NaTlO2 (R-3m): calculated and measured properties

Lattice constant a
- lab: 3.351 Å (CsCl2I type)
- calculated, r2SCAN: 3.369 Å
- calculated, PBEsol: 3.368 Å
- calculated, PBE: 3.415 Å

Lattice constant c
- lab: 16.5 Å (powder, diffraction)
- calculated, PBEsol: 16.49 Å
- calculated, r2SCAN: 16.39 Å
- calculated, PBE: 16.73 Å